Compound, Space group, Case, measured, Method, Remark, Result
Ta2MoO8, Cmm2, -, -, HSE06, -, computed smallest direct gap 2.782 eV
orthorhombic BaPb2F6, No. 71, pressurized to 7.5 GPa, -, SCAN, -, computed electronic band gap 4.74 eV
BaPdAu2, R-3m, -, -, r2SCAN, -, formation energy -0.58 eV atom⁻¹
orthorhombic B4P3Sb, No. 38, -, -, TASK, -, computed electronic band gap 0.63 eV
orthorhombic Rb2SICl3Br2, No. 42, -, -, MACE-MPA-0+D3(BJ) (machine-learned potential), without LO-TO splitting, highest-frequency Γ mode without LO–TO splitting 291 cm⁻¹
tetragonal ZnInAlS4, No. 82, "+3% (100) biaxial strain, out-of-plane dimension fixed", -, HSE06, -, computed electronic band gap 3.03 eV
TiCu2Al, Fm-3m, +1% biaxial strain in the (110) plane, unstrained TiCu2Al (Fm-3m): volume 13.66 Å³/atom (diffraction), HSE06, -, average volume per atom 13.7 Å³/atom
tetragonal BaCaO2, No. 123, -, -, rigid-ion Morse (force field), doubtful: the cell and its end members may not have kept one structure, mixing enthalpy with respect to Fm-3m BaO and Fm-3m CaO 187.1 meV per atom
RbKNa2SeS, Imm2, -, -, PBEsol, -, Hill shear modulus 11.71 GPa; modulus of elasticity (Hill average) 30.01 GPa; highest Gamma-point phonon wavenumber of the calculated cell 225.6 cm⁻¹; mixing enthalpy with respect to P4mm RbKNa2Se2 and P4mm RbKNa2S2 3.827 meV per atom; Poisson's ratio νH in the Hill approximation 0.282; aggregate compressional wave velocity VP 3.713 km/s
rhombohedral InAl2BAs4, No. 160, -, -, MACE-MPA-0 (machine-learned potential), -, lowest zone-center optical phonon frequency (negative if imaginary) 42.03 cm⁻¹
Ti2TaMoNb2C6, C2, -1.5% biaxial strain in the (001) plane, -, r2SCAN+rVV10+SOC, -, density of states within about 0.4 eV of the Fermi energy 0.315 states/eV per atom; ΔE vs. the undeformed cell 9.866 meV per atom; mean in-plane stress (negative in compression) -10.11 GPa
Gd2BiO2, I4/mmm, +0.5% uniaxial strain along [001], -, MACE-MPA-0 (machine-learned potential), -, average volume per atom 21.2 Å³/atom